Calculated properties

r2SCAN+D4 gives monoclinic AlMo₃Si₂(NH)₂(OH)N₆ (Cm, monoclinic) a bulk modulus K of 165 GPa.
r2SCAN gives tetragonal ZnGa₂SnP₄ (I4̄, tetragonal) a bulk modulus K of 81 GPa.
r2SCAN gives MgNiIr4Zn2 (Pmm2) a magnetic moment of 0.17 μ_B/atom.
As measured, AgNiO2 (2H delafossite, charge-ordered tripled cell, P6322) has an ordered moment of 1.552 μB (for Ni, 4 K, neutron powder diffraction). r2SCAN gives orthorhombic AgNiO₂ (Pmmn, orthorhombic) a largest atomic magnetic moment of 0.77 μ_B, a μ0M of 0.00 T, a magnitude of the spin polarization at the Fermi level of 0.00 % and a ferromagnetic stabilization energy relative to the lowest competing magnetic order of -73 meV per magnetic atom.